Simulation summary

crystal  space group  system  method  remark  highest phonon wavenumber at q = 0 (without LO–TO splitting) [cm^-1]  experiment
AsCaClMg  R-3m, No. 166  -  rVV10  without LO-TO splitting  280  -
LaPdCo4  Cmmm  -  PBEsol  without LO-TO splitting  297  -
wurtzite BP  P63mc, No. 186  ε_[11-20] = +1%, uniaxial  PBEsol  without LO-TO splitting  803  unstrained BP (zinc blende, F-43m): highest zone-centre phonon 794 cm⁻¹ (300 K, Raman scattering)
LaAlTe2  Pm  -1.2% uniaxial strain along [001]  PET-OMat-S (machine-learned potential)  without LO-TO splitting  272  -
AlHfSi  P3212, No. 153  -  N12  without LO-TO splitting  334  -
Hf3O8Pb  Immm, No. 71  -1% (001) biaxial strain  r2SCAN  without LO-TO splitting  789  -
Ag3Al2Au3  P-62m, No. 189  -  EAM (force field)  without LO-TO splitting  251  -
Se2SnZn  R3m, No. 160  under an applied pressure of 4 GPa  PET-OMat-S+D3(BJ) (machine-learned potential)  without LO-TO splitting  250  -
MgRu4Zr  F-43m, No. 216  +3% (001) biaxial strain  r2SCAN  without LO-TO splitting  300  -
Nb2GaSb3  P-4m2  -  HSE06  without LO-TO splitting  255  -
MoPt2-type Pt2V  -  +2% biaxial strain in (001), no Poisson relaxation  PBEsol  without LO-TO splitting  202  -
ordered ZrTiGe0.5Si0.5  P4mm, No. 99  +1% (001) biaxial strain  r2SCAN  without LO-TO splitting  341  -
ZrCoZn  Cmcm  +0.8% uniaxial strain along [001]  r2SCAN  without LO-TO splitting  252  -
Mg2O3Zn  P3m1, No. 156  -  PBEsol  without LO-TO splitting  635  -
Mn3N  P6322, No. 182  -  PBEsol  not the ground state; without LO-TO splitting  636  -
CdCl6Cs2Sr  Fm-3m, No. 225  -  PBEsol+D3(BJ)  without LO-TO splitting  301  -